Crystal	Symmetry	Case	expt.	Functional	Remark	Result
tetragonal TiW2GeSi5	I4mm, tetragonal	+2% biaxial strain in the (001) plane	-	PET-MAD-S 1.6 (machine-learned potential)	-	V/N 14.2 Å³/atom
cubic SnBaO3	Pm-3m, cubic	-	shear modulus 99.9 GPa (polycrystal, 95% dense, ultrasonic pulse-echo), Young's modulus 244 GPa (powder, ultrasonic pulse-echo)	PBE	-	G_VRH 86.99 GPa; E_Hill 209.9 GPa; elastic stiffness coefficient c11 226.9 GPa; elastic stiffness coefficient c12 65.18 GPa; elastic stiffness coefficient c44 91.32 GPa
LiBaH3	Pm-3m	-	-	vdW-DF-cx	-	calculated minimum vertical band gap 2.597 eV
α-Tl	-	+1% biaxial strain in the (0001) plane, other dimensions held	-	r2SCAN	doubtful: the k-mesh, or the interpolation on it, may be too coarse; without LO-TO splitting	maximum zone-center phonon frequency (no LO-TO splitting) 82 1/cm